compound & symmetry & system & method & remark & result & experiment \\
\hline
La2Cu9Mn3P7 & P-6 & Sb at the P position (next to 3 Cu and 6 Mn), 1/14 substitution & HSE06 & not the ground state & total spin magnetic moment of the cell 29.02 Bohr magnetons; largest atomic spin magnetic moment 4.336 Bohr magnetons & - \\
NiO2 & - & Cl at the O position in a sheet, 1/24 substitution & HLE17 & - & total spin magnetic moment of the cell 1 Bohr magnetons; largest atomic spin magnetic moment 0.261 Bohr magnetons & - \\
Zr2WTi2C5 & R3m & - & HSE06 & - & density of states within about 0.4 eV of the Fermi energy 0.181 states/eV per atom & - \\
NbSiC2 & Pmn2_1 & neutral C vacancy defect (next to 3 Nb and 1 Si), periodic cell with 32 atoms & PBEsol & - & density of states within about 0.4 eV of the Fermi energy 0.444 states/eV per atom & - \\
CdSnO3 & R3c & - & LAK & doubtful: it includes the strain energy of another functional's geometry & formation energy per atom -1.7 eV atom⁻¹ & - \\
Ti4WCo3 & P4/mmm & - & HSE06 & - & density of states within about 0.2 eV of the Fermi energy 0.633 states/eV per atom & - \\
CaBiO2I(1 1 0) & Cmcm & 10.5-Å-thick slab & r2SCAN+rVV10 & - & valence band maximum below the vacuum level 5.4 eV & - \\
CrMoAs2(0 1 0) & Pmc2_1 & 18.7-Å-thick slab & LDA & - & vacuum work function 3.8 eV & - \\
FePd2Cu & I4/mmm & (100) surface, 9.7 Å film & LDA & - & density of states within about 0.2 eV of the Fermi energy 0.819 states/eV per atom; spin polarisation near the Fermi level -64.86 %; largest atomic spin magnetic moment 3.167 Bohr magnetons & - \\
RbYbO2 & R-3m & F at the O position, 1/14 substitution & SevenNet-l3i5 (machine-learned potential) & - & substitution energy -3.7 eV & - \\
In4AlPSb4 & Cm & - & r²SCAN & - & a 14.79 Å; unit-cell parameter b 4.491 Å; c-axis length 11.00 Å & - \\
YNiGe2(1 0 0) & Cmcm & 4.0-Å-thick slab & HSE06 & - & density of states within about 0.2 eV of the Fermi energy 0.481 states/eV per atom & - \\
ScInAl2N4(0 1 0) & C2/m & 7.6-Å-thick slab & r2SCAN+rVV10 & - & electron affinity χ 4.2 eV & - \\
MnTe2 & P-3m1 & two-dimensional (2D) nanosheet, 1L nanosheet & HSE06 & - & calculated energy gap 0.0 eV & - \\
MgHg4SeTe4 & Imm2 & (010) surface, 6.8 Å film & LDA & - & electron affinity χ 4.3 eV & - \\
Zr3SiO8 & I-42m & neutral Zr vacancy (4-fold site), 24-atom cell & PBEsol+SOC & - & total spin magnetic moment of the cell 3.999 Bohr magnetons; largest atomic spin magnetic moment 0.594 Bohr magnetons; magnitude of the largest atomic orbital magnetic moment 0.004 Bohr magnetons & - \\
Pt5Pd3 & R-3m & neutral Pd vacancy defect, 32-site supercell, μ_Pd at the Pd-rich limit & PBEsol & - & formation energy 1.1 eV & - \\
EuBrI & Pnma & neutral interstitial I, 24-atom supercell, referenced to the pure elements & PBEsol & doubtful: the cell, or its vacuum, may be too small for this result & formation energy 1.4 eV & - \\
YRh7 & Fm-3m & Cu at the Rh position (next to 12 Rh), 1/28 substitution & LDA & - & density of states within about 0.4 eV of the Fermi energy 1.059 states/eV per atom & - \\
Hf3TaSiGe & Aem2 & - & optB86b-vdW & - & density of states within about 0.4 eV of the Fermi energy 0.419 states/eV per atom & - \\
Cu3Au-type CrPt3 & - & - & PBEsol & - & a 3.860 Å; D_calc 18.40 g cm⁻³; mean nearest-neighbor separation 2.729 Å; mean separation ⟨d⟩ between chromium and its 12 closest neighbors 2.729 Å & a = 3.874 Å (quoted Cr-Cr distance along the cube edge) \\
Ge2Te3 & P-31m & - & rev-vdW-DF2 & - & density of states within about 0.4 eV of the Fermi energy 0.458 states/eV per atom & - \\
Sc2CF2 & P-3m1 & two-dimensional (2D) nanosheet, layer count 4 & LDA & - & valence band maximum below the vacuum level 5.4 eV & - \\
CaPt3P & Pm & neutral Pt vacancy (9-fold site), 30-atom cell, from the pure elements & optB88-vdW & doubtful: it includes the strain energy of another functional's geometry & formation energy 1.1 eV & - \\
LaAu2Ag2 & I4/mmm & (100) surface, 10.0 Å film & r2SCAN+SOC & - & specific surface energy 1.1 J m-2 & - \\
Fe7Ir(1 0 0) & I4/mmm & 10.1-Å-thick slab & PBEsol & - & specific surface energy 2.8 J m-2 & - \\
BeZnHg3Te5 & P1 & - & HSE06 & - & average volume per atom 31 Å³/atom & - \\
SrO2 & Cmcm & Ba at the Sr position, 12.5% Ba-doped & HSE06 & - & calculated maximum gap around the Fermi energy 4.399 eV; calculated gap between the highest occupied and lowest unoccupied levels 4.399 eV & - \\
YCu4As2(1 0 0) & P4_2/mnm & 11.0-Å-thick slab & PET-OMAD-S (machine-learned potential) & - & specific surface energy 1.1 J m-2 & - \\
Cs2AgCl & Cmcm & (001) surface, 4.9 Å film & AM05 & - & electron affinity χ 1.1 eV & - \\
Fe6Co2PdNi3 & P2/m & Al at the Co position, 1/4 substitution & HSE06 & - & density of states within about 0.4 eV of the Fermi energy 0.355 states/eV per atom; spin polarisation near the Fermi level -48.22 %; total spin magnetic moment of the cell 45.59 Bohr magnetons; largest atomic spin magnetic moment 3.269 Bohr magnetons & - \\
Ti2Ni3Si4 & P-3m1 & Hf at the Ti position, 1/8 substitution & r²SCAN & - & density of states within about 0.4 eV of the Fermi energy 0.382 states/eV per atom & - \\